crystal	symmetry	system	measured	theory	remark	result
ScAu2	I4/mmm	-	formation enthalpy -250.2 kJ/mol, or -0.8644 eV/atom (high-temperature direct synthesis calorimetry)	PBEsol	-	E_form -0.85 eV atom⁻¹
CdSnO3	C2/m	-	CdSnO3 (Pnma): band gap 3.0 eV (powder)	PBEsol	-	calculated band gap E_g 0.40 eV
orthorhombic CsLiGe2	No. 44	-	-	PBEsol	-	minimum optical phonon frequency ω_min at the Γ point (imaginary modes negative) -30.07 cm-1
tetragonal sodium perrhenate	No. 141	-	-	MACE-MPA-0 (machine-learned potential)	-	average volume per atom 17.5 A^3/atom
hexagonal potassium arsenide	No. 194	on the lattice of K3P	-	PBEsol0	-	calculated band gap E_g 1.48 eV
Hf2Se3S	-	sheet	-	PBEsol	-	electron effective mass 0.31 m₀
W3Al	Pm-3n	-	-	LDA	without LO-TO splitting	highest optical phonon frequency at Γ 359 cm-1
monoclinic Si3Ge3N8	No. 6	-0.5% biaxial strain in the (001) plane	-	PBE	-	d_max from Ge to its first coordination shell 1.867 Å; ε_⊥ (normal to the (001) plane) 0.365 %